DFT results

orthorhombic WTaSi4 in F222 by GGA-PBE -> cell volume per atom 14.3 A^3/atom
PtBaSi, (001)-oriented film, about 10 Å thick (on the ordered crystal's own axes), with Ag for the outermost Pt by GGA-PBEsol -> average nearest-neighbor distance 2.629 Å, thickness between the outermost atoms 8.460 Å, substituent–host nearest-neighbor distance in the film 2.436 Å
TiTaCN in R3m, (11-20) surface, 9.2 Å film by r²SCAN -> DOS near E_F (about ±0.2 eV) 0.320 states/eV per atom
monoclinic ordered GaP0.875Sb0.125 in Cm by PBE+D3(BJ) -> computed energy gap 0.39 eV
tetragonal SnPbSr3Ba3O2 in P-4m2 by LDA -> E_f -1.61 eV per atom
Co3Pd2 in C2/m, (001) surface, 8.2 Å film by GGA-PBEsol -> DOS near E_F (about ±0.2 eV) 1.179 states/eV per atom, degree of spin polarisation around E_F -73.25 %, largest local magnetic moment (spin contribution) 1.943 μ_B
monoclinic ordered Sr0.6Ca0.4O in C2/m, Ba_{Sr} center (site 2 of 2), 1 in 9 by PET-OMAD-S (machine-learned potential) -> substitutional energy 0.93 eV
ZnMg2Cl6, Br_{Cl} center (next to 1 Mg and 2 Zn) in a sheet, 1 in 18 by LDA -> CBM depth below vacuum 3.21 eV
cubic calcium boride (CaB6) in Pm-3m, Na_{Ca} center, 1 in 4 by AM05 -> computed highest occupied to lowest unoccupied eigenvalue gap 0.000 eV
Hf3ZrC2N2 in Pmm2, neutral Hf vacancy (site 2 of 3), 32-atom cell by vdW-DF-cx -> DOS near E_F (about ±0.4 eV) 0.165 states/eV per atom
trigonal ordered ZnSe0.5Te0.5 in P3m1 by LDA -> cell volume per atom 24.4 A^3/atom
monoclinic ordered Ta0.8Nb0.2C in C2/m, H_{i}^{0} center, 30-atom cell, from the pure elements by AM05 (remark: doubtful: it includes the strain energy of another functional's geometry) -> formation energy 1.89 eV
Li4Zn3CdAs4 in P-43m by GGA-PBE -> polycrystalline longitudinal elastic wave velocity v_l 4.639 km/s, polycrystalline transverse sound velocity 2.789 km/s, θ_D from the mean sound velocity 346.8 K
Pd8SbI in P-4 by LDA -> computed energy gap 0.00 eV
monoclinic ordered Hf0.5Zr0.5S2 in C2/m, 2D slab, 1 layer by HSE -> computed E_g (direct) 1.940 eV
HfO2 in P42/nmc by GGA-PBE -> cell parameter a 3.604 Å, lattice parameter c 5.264 Å, D_calc 10.22 g/cm^3, average nearest-neighbor distance 2.069 Å, average bond length from Hf to its 4 closest atoms 2.069 Å; vs lab value: HfO2 (phase not stated): density 10.2 g/cm³
wurtzite gallium(III) antimonide(11-20) surface, 12.8 Å film by PBE0+D3(BJ)-ATM -> computed E_g (direct) 2.254 eV; vs lab value: GaSb (P63mc): band gap 0.84 eV (nanostructure, monochromated valence EELS onset)
orthorhombic PdBa2O3 in Immm by GGA-PBE -> cell volume per atom 17.8 A^3/atom; vs lab value: volume 17.39 Å³/atom (diffraction)
cubic ordered In0.25Ga0.75Sb in P-43m by r²SCAN -> computed highest occupied to lowest unoccupied eigenvalue gap 0.108 eV
tetragonal NiCoHfSi2(100) surface in I-4m2, 7.4 Å film by GGA-PBEsol (remark: doubtful: the cells may differ in a second way, such as a distortion that only some of them made, so their differences needn't come from the stated change) -> specific surface energy 2.59 J m⁻²
hexagonal tantalum(III) nitride (TaN) in P-6m2, (11-20) surface plane, 8.7 Å film by LDA -> work function 4.66 eV; vs lab value: TaN (phase not stated): work function 4.3 eV (film, approximate, gate metal)
orthorhombic lanthanum tritelluride (LaTe3) in Cmcm, 2D slab, 1 layer by PBE+D3(BJ) (remark: doubtful) -> DOS near E_F (about ±0.2 eV) 0.240 states/eV per atom
Mo3CrN4 in P-3m1 by GGA-PBEsol (remark: without LO-TO splitting) -> highest optical phonon frequency at Γ 626 cm^-1
trigonal PtSSe in P3m1, Bi_{Pt} center (next to 6 Se), 1 in 8 by r²SCAN (remark: doubtful: the moment doesn't fit the electron count, so bands are partly filled on this k-mesh) -> net spin magnetization integrated over the cell 0.573 μ_B, largest local magnetic moment (spin contribution) 0.046 μ_B
hexagonal vanadium disilicide(0001) surface, 10.6 Å film by GGA-PBEsol (remark: doubtful: it includes the strain energy of another functional's geometry) -> specific surface energy 2.48 J m⁻²
rock-salt TiN in Fm-3m, (001) surface, 8.5 Å film by GGA-PBE -> specific surface energy 1.30 J m⁻²
monoclinic MoWS2Te2 in Cm, 2D slab, 1 layer by LDA -> CBM depth below vacuum 3.87 eV
ZrTiSeSO4, sheet by LDA (remark: doubtful) -> valence band maximum below the vacuum level 5.92 eV
rhombohedral BST 50/50 (BaSrTi2O6) in R3m by GGA-PBEsol -> computed energy gap 2.08 eV; vs lab value: Ba0.5Sr0.5TiO3 (alloy, Pm-3m): optical gap 3.2 eV (film, spin-coated at 8000 rpm on Si, annealed at 850 C, Tauc plot from reflectance)
tetragonal Sn4PbSe5(100) surface in I4/mmm, 4.2 Å film by r2SCAN+rVV10 -> CBM depth below vacuum 3.54 eV
C54 TiSi2 in Fddd, (001) surface, 6.4 Å film by LDA -> DOS near E_F (about ±0.2 eV) 0.939 states/eV per atom
Ti2CuAl in Pmmm, neutral Cu vacancy, 32-atom cell, from the pure elements by GGA-PBE (remark: doubtful: it includes the strain energy of another functional's geometry) -> formation energy 1.95 eV